compound  space group  system  functional  remark  result  measured
Cu<sub>3</sub>Sn<sub>2</sub>S<sub>2</sub>  R-3m, No. 166  -  r²SCAN+D3(BJ)  -  volume 17.2 Å³ per atom  -
Zn2SSe  I-42d  +1% biaxial strain in the (110) plane, other dimensions held  DD-RSH-CAM  -  calculated band gap 3.23 eV  -
Sr<sub>2</sub>AgAuO<sub>4</sub>  C2/m, No. 12  -  DFT (PBEsol)  -  bulk modulus 90 GPa  -
Ga<sub>2</sub>Se<sub>2</sub>Te  R-3m, No. 166  -0.5% biaxial strain parallel to (0001)  rVV10  -  volume 24.7 Å³ per atom  unstrained Ga2Se2Te (I41md): volume = 28.26 Å³/atom (diffraction)
sulfurous dichloride (SOCl<sub>2</sub>)  P2<sub>1</sub>/m, No. 11  -  rVV10  -  formation energy -0.74 eV per atom  -
BaMnWO<sub>6</sub>  P312, No. 149  under uniaxial strain of +2% in the [11-20] direction, other dimensions fixed  evGW@r²SCAN  -  calculated band gap 4.51 eV  -
In<sub>2</sub>Ga<sub>4</sub>AlN<sub>7</sub>  Imm2, No. 44  -  DFT (PBEsol)  without LO-TO splitting  highest zone-center phonon 722 cm⁻¹  -
orthorhombic Ag<sub>3</sub>Sn  -  uniaxial strain ε = -0.75% along [010]  HISS  -  calculated band gap 0.00 eV  unstrained Ag3Sn (Pmmn): band gap = 0 eV (a metal, no gap)
MgCuF<sub>4</sub>  P2<sub>1</sub>/c, No. 14  keeping the MgAgF<sub>4</sub> lattice  DFT (PBEsol)  -  magnetic moment 0.17 μB per atom  -
Heusler TiFe<sub>2</sub>Sn  Fm-3m, No. 225  +5.4% shear deformation between [001] and [110]  DFT-LDA  without LO-TO splitting  highest zone-center phonon 287 cm⁻¹  -
AgCd<sub>2</sub>GaTe<sub>4</sub>  I-42m, No. 121  +1% biaxial strain parallel to (001)  PET-OMAD-S (machine-learned potential)  without LO-TO splitting  highest zone-center phonon 194 cm⁻¹  -
SrAu3Zn2  P6/mmm  -  DFT (PBEsol)  -  bulk modulus 95 GPa  -
MgCdSe<sub>2</sub>  Cm, No. 8  -  PET-OMAD-S (machine-learned potential)  -  bulk modulus 47 GPa  -
GeO2  Ama2  -  mBJ  -  calculated smallest direct gap 6.399 eV  GeO2 (rutile, P42/mnm): optical gap = 5.35 eV (direct-allowed transition)
anhydrous magnesium sulfate (MgSO<sub>4</sub>)  I-4, No. 82  -  MS2  -  volume 17.1 Å³ per atom  MgSO4 (Pnma): volume = 11.30 Å³/atom (4 K, diffraction)
CaCoS<sub>2</sub>O<sub>8</sub>  C2/m, No. 12  -  r²SCAN+rVV10  -  formation energy -1.95 eV per atom  -
InGaSe<sub>2</sub>I<sub>2</sub>  Cm, No. 8  -0.75% biaxial strain parallel to (010)  rVV10  without LO-TO splitting  highest zone-center phonon 238 cm⁻¹  -
Ge5Si2C  Cmm2  -  AM05  -  density of states within about 0.2 eV of the Fermi level 0.081 states/eV per atom  -
Ba3SrCa4Sb4  Amm2  -  HSE06 hybrid DFT  -  volume 37.2 Å³ per atom  -
BaCa<sub>2</sub>Bi<sub>2</sub>  P-3m1, No. 164  -  DFT (PBEsol)  -  bulk modulus 29 GPa  -
SnAgGe  F-43m, No. 216  -  PET-OMAD-S (machine-learned potential)  -  lowest optical phonon at the zone centre (negative if imaginary) 100.8 cm⁻¹  -
CaAgZnSi2  I-4m2  +3% biaxial strain in the (001) plane, other dimensions held  DFT-LDA  without LO-TO splitting  highest zone-center phonon 441 cm⁻¹  -
Ta<sub>2</sub>CN  Amm2, No. 38  -  r2SCAN meta-GGA  -  volume 11.8 Å³ per atom  -
lead sulphide (PbS)  P2<sub>1</sub>/m, No. 11  3 GPa  DD-RSH-CAM  -  calculated band gap 1.00 eV  PbS (phase not stated) at ambient pressure: band gap = 0.41 eV (bulk crystal)